Calculated properties

wurtzite SiGe [P63mc] / GFN1-xTB (tight binding) / elastic stiffness coefficient c$_{44}$: 29.88 GPa / polycrystalline Poisson's ratio ν (Hill average): 0.285 / empirically estimated Vickers hardness: 5.744 GPa / longitudinal wave speed c$_{L}$ in a polycrystal: 5.916 km/s / polycrystalline transverse sound velocity: 3.246 km/s / Debye temperature from elastic constants: 378.0 K
copper [Fm-3m] / DFT (PBE) / elastic stiffness coefficient c$_{44}$: 78.46 GPa / polycrystalline Poisson's ratio ν (Hill average): 0.338 / longitudinal wave speed c$_{L}$ in a polycrystal: 4.847 km/s / polycrystalline transverse sound velocity: 2.399 km/s / Debye temperature from elastic constants: 350.4 K; vs expt.: C44 75.4 GPa (at room temperature, by averaging published measurements, on single crystals), Poisson's ratio 0.355 (polycrystal, 99.9% purity), longitudinal speed of sound 4760 m/s, or 4.76 km/s (298 K, annealed), transverse speed of sound 2.325 km/s (polycrystal, 295 K), Debye temperature 310 K (fcc, X-ray diffraction)
NbZn$_{3}$ [Pm-3m], lattice fixed to that of MnZn$_{3}$ / DFT (PBEsol) / elastic stiffness coefficient c$_{44}$: 146.5 GPa / polycrystalline Poisson's ratio ν (Hill average): 0.288 / longitudinal wave speed c$_{L}$ in a polycrystal: 6.450 km/s / polycrystalline transverse sound velocity: 3.521 km/s / Debye temperature from elastic constants: 497.7 K
Ti3Mo3C2O4 [P-3m1] / PET-OMAD-S (machine-learned potential) / elastic stiffness coefficient c$_{44}$: 114.4 GPa / polycrystalline Poisson's ratio ν (Hill average): 0.328 / longitudinal wave speed c$_{L}$ in a polycrystal: 7.380 km/s / polycrystalline transverse sound velocity: 3.737 km/s / Debye temperature from elastic constants: 578.4 K
FeIr$_{3}$ [Pm-3m] / r2SCAN+rVV10 (remark: not the ground state) / elastic stiffness coefficient c$_{44}$: 222.0 GPa / largest local magnetic moment (spin contribution): 3.246 μB / polycrystalline Poisson's ratio ν (Hill average): 0.280 / longitudinal wave speed c$_{L}$ in a polycrystal: 5.312 km/s / polycrystalline transverse sound velocity: 2.935 km/s / Debye temperature from elastic constants: 406.9 K
Cd3Hg4S4Se3 [R3m] / Stillinger-Weber (force field) / elastic stiffness coefficient c$_{44}$: 24.60 GPa
CaCdHg$_{6}$S$_{8}$ [P-42m] / MACE-MPA-0 (machine-learned potential) / elastic stiffness coefficient c$_{44}$: 17.97 GPa / polycrystalline Poisson's ratio ν (Hill average): 0.377 / longitudinal wave speed c$_{L}$ in a polycrystal: 3.223 km/s / polycrystalline transverse sound velocity: 1.431 km/s / Debye temperature from elastic constants: 159.2 K
PdSnY [F-43m] / DFT (PBEsol) / elastic stiffness coefficient c$_{44}$: 23.00 GPa / polycrystalline Poisson's ratio ν (Hill average): 0.358 / longitudinal wave speed c$_{L}$ in a polycrystal: 4.208 km/s / polycrystalline transverse sound velocity: 1.977 km/s / Debye temperature from elastic constants: 231.5 K
GaLi$_{3}$ [Fm-3m] / PBE+D3 / elastic stiffness coefficient c$_{44}$: 34.25 GPa / polycrystalline Poisson's ratio ν (Hill average): 0.243
InGaS2 [P-6m2], on the lattice of InGaSe2 / MACE-MPA-0+D3(BJ) (machine-learned potential) / elastic stiffness coefficient c$_{44}$: 9.07 GPa
Cs$_{2}$F$_{3}$Rb [I4/mmm] / SevenNet-l3i5 (machine-learned potential) / elastic stiffness coefficient c$_{44}$: 9.56 GPa
Mo$_{3}$S$_{7}$TeW [P3m1] / MACE-MPA-0+D3(BJ) (machine-learned potential) / elastic stiffness coefficient c$_{44}$: 9.60 GPa / polycrystalline Poisson's ratio ν (Hill average): 0.254